First-principles data

InTi5 [Cmmm] by r2SCAN → cell volume per atom 18.0 A^3/atom
MnBaF4 [Cmc21] by r2SCAN → cell volume per atom 15.8 A^3/atom [experimental value: volume = 15.93 Å³/atom (255 K, diffraction)]
CoRb3O3Br [P-1] by r2SCAN+U → cell volume per atom 23.7 A^3/atom
WOsLiO6 [P312] by r2SCAN → cell volume per atom 10.2 A^3/atom
Sr2KCsF6 [Pmc21] by r2SCAN → cell volume per atom 20.2 A^3/atom
VTl2CsS4 [I-42m] by PBE → cell volume per atom 31.4 A^3/atom
PdBr2 [C2/c] by r2SCAN+rVV10 → cell volume per atom 26.8 A^3/atom [experimental value: volume = 27.39 Å³/atom (diffraction)]
Ba2Li5Sb3 [R3m] by HSEsol → cell volume per atom 26.1 A^3/atom
YTlTe2 [P63/mmc] by r2SCAN+rVV10 → cell volume per atom 34.3 A^3/atom
spinel In2MgO4 [Fd-3m] by PBE → cell volume per atom 13.2 A^3/atom
Mn4Si [C2/m] by r2SCAN → cell volume per atom 13.1 A^3/atom
(H3O)H2SO4(HSO4)·H2O [P1], non-spin-polarized by r2SCAN → cell volume per atom 10.2 A^3/atom [experimental value: H4SO5 (P21/c): volume = 9.63 Å³/atom (160 K, diffraction)]
VInO4 [Cmcm] by r2SCAN+U → cell volume per atom 13.6 A^3/atom [experimental value: volume = 13.53 Å³/atom (diffraction)]
Na3ScI6 [P-31c] by r2SCAN+rVV10 → cell volume per atom 36.7 A^3/atom
Ca2MgSi2O7 [P-1] by r2SCAN → cell volume per atom 11.9 A^3/atom [experimental value: Ca2MgSi2O7 (P-421m): volume = 12.81 Å³/atom (297 K, diffraction)]
V3LiO6 [C2] by r2SCAN → cell volume per atom 9.5 A^3/atom